Computed values

[r2SCAN meta-GGA] VNbCSi in R3m, under biaxial strain of -0.5% in the (0001) plane: calculated band gap = 0.00 eV
[HSE06 hybrid DFT] GeWO₅ in I4mm, P = 20 GPa: calculated band gap = 3.45 eV
[DFT (PBEsol)] Zr₂Rh in I4/mcm, (001) biaxial strain, ε∥ = -2.25%, ε⊥ = 0: calculated band gap = 0.00 eV; vs experiment: unstrained Zr2Rh (I4/mcm): band gap 0 eV (a metal, no gap)
[HSE06 hybrid DFT] NaCl-type SrTe: calculated band gap = 2.62 eV; vs experiment: smallest direct gap 3.6 eV (optical spectroscopy)
[DFT (PBEsol)] InGaAs2 in P3m1, -0.75% biaxial strain in the (11-20) plane: calculated band gap = 0.00 eV; vs experiment: Ga0.5In0.5As (alloy, F-43m): band gap 0.72 eV (polycrystal, 300 K, direct, n = 5e16 to 2.5e18 cm-3, photoconductivity)
[DFT (PBEsol)] La2AuAgAl6 in P4mm, +2% uniaxial strain along [010], other dimensions held: calculated band gap = 0.00 eV
[DFT (PBE)] ε-FeSi in P213: calculated band gap = 0.15 eV; vs experiment: band gap 0.06 eV (electrical transport)
[r2SCAN meta-GGA] Fe₅Si₃ in P6₃/mcm, under biaxial strain of -1.2% in the (0001) plane: calculated band gap = 0.00 eV; vs experiment: unstrained Fe5Si3 (P63/mcm): band gap 0 eV (metallic, no gap)
[DFT (PBE)] Ga₂BAs₃ in P3m1, (0001) biaxial strain, ε∥ = +2%, ε⊥ = 0: calculated band gap = 0.00 eV
[DFT-LDA] CoFePt₂Ni₄ in Pmmm, under biaxial strain of -1.6% in the (001) plane: calculated band gap = 0.00 eV
[GLLB-SC] ScAlN2 in I41/amd, +1.6% biaxial strain in the (001) plane: calculated band gap = 2.70 eV
[WC] GeBi₃SbS₇ in P3m1, under biaxial strain of -3% in the (0001) plane: calculated band gap = 0.56 eV
[DFT (PBE)] TiSn₃O₈ in I4̄2m: calculated band gap = 1.51 eV
[DFT-LDA] Sn₂SSe in Pmm2, under biaxial strain of -2% in the (001) plane: calculated band gap = 0.00 eV
[HSE06@PBE] ZnCdIn₄Se₈ in C2, uniaxially strained by -0.5% along [001]: calculated band gap = 1.73 eV
[BLYP] PbVO₂S in P4/mmm, P = 6 GPa: calculated band gap = 0.00 eV
[DFT (PBEsol)] Al₄PAs₂Sb in Pmm2: calculated band gap = 0.67 eV
[SCAN] GaInPAs in R3m: calculated band gap = 0.16 eV
[PBE+D3(BJ)] In₂Sb₂Se₃Te₃ in Cm, in the Bi₂Sb₂Se₃Te₃ lattice: calculated band gap = 0.15 eV
[HSE06@PBE] InGa₃Se₃S in P3m1, under biaxial strain of -1% in the (0001) plane: calculated band gap = 1.64 eV
[DFT (PBE)] Hf4Co7Ge6 in Im-3m, -3% biaxial strain in the (001) plane: calculated band gap = 0.00 eV
[vdW-DF-C09] Hf₂ZrSnS₈ in P2/m: calculated band gap = 0.00 eV
[DFT-LDA] LiSc in P4/mmm: calculated band gap = 0.00 eV
[DFT (PBE)] Al5GaAs4Sb2 in P1, -1% biaxial strain in the (100) plane: calculated band gap = 0.86 eV